With DFT-PBEsol, we obtain for a (0001) slab of InPt3 [P63/mmc, #194] (6.9-Å-thick slab) (remark: doubtful) an average DOS within approximately ±0.2 eV of the Fermi level of 1.130 states/eV per atom.
Calculations on LaPd4Sn6 [I-42m, #121] with HISS yield a calculated energy gap of 0.00 eV.
With DFT-HSE06, we obtain for Pb substituting for Sn in Ag2ZnSnS4 [I-4] (1 in 4) (remark: doubtful) a calculated widest band gap in the vicinity of the Fermi level of 1.177 eV.
Calculations on As_S (site 3 of 3) in Pb6S5Se [Pmmm, #47] (site fraction 1/10) with DFT-HSE06 yield a calculated widest band gap in the vicinity of the Fermi level of 0.476 eV and a calculated energy gap between occupied and unoccupied states of 0.000 eV.
Calculations on Sb substituting for Ga in Cr2GaC MAX phase [P63/mmc] (1 in 8) with PBEsol+DMFT yield a max. long-lived d moment (PM state) of 0.467 μ_B and a highest instantaneous on-site magnetic moment of the d electrons of 1.981 μ_B.
Calculations on a (010) slab of IrSb2 [P21/c, #14] (13.1-Å-thick slab) with DFT (LDA) (remark: doubtful: it includes the strain energy of another functional's geometry) yield a surface energy of 1.45 J/m^2.
With HISS, we obtain for Mo_Mg in chalcopyrite MgP2Si (with 6.25% molybdenum) (remark: doubtful) a calculated widest band gap in the vicinity of the Fermi level of 1.352 eV. Measurements on undoped MgP2Si (chalcopyrite, I-42d) find a band gap of 2.34 eV (UV-vis-NIR transmittance).
With DFT-PBEsol, we obtain for ScPt2Zn [I-4m2] a second-order elastic constant C13 of 134.2 GPa, a second-order elastic constant C33 of 248.1 GPa, a second-order elastic constant C44 of 68.36 GPa, a VRH Poisson's ratio of 0.357, a longitudinal wave velocity of the polycrystalline aggregate of 4.299 km s⁻¹ and an aggregate shear-wave velocity V_S of 2.025 km s⁻¹.
With vdW-DF-C09, we obtain for neutral Vac_Zr (next to 1 S, 4 Se and 1 Te) in a sheet of S2Se3TeZr3 (27-atom simulation cell, with respect to the elemental phases) (remark: doubtful: it includes the strain energy of another functional's geometry) a defect formation energy of 5.31 eV.
With DFT-PBEsol, we obtain for Sb_Mo in MoN4TiV2 [P3m1, #156] (site fraction 1/4) an average DOS within approximately ±0.4 eV of the Fermi level of 0.433 states/eV per atom.
With DFT-r2SCAN, we obtain for a (110) slab of Se4Ta2Ti [C2/m, #12] (13.1-Å-thick slab) a net spin moment of 0.21 Bohr magnetons per atom.
Calculations on a (11-20) slab of GeHgSe [P3m1, #156] (5.9-Å-thick slab) with DFT-HSE06 yield a calculated lowest direct bandgap of 0.868 eV.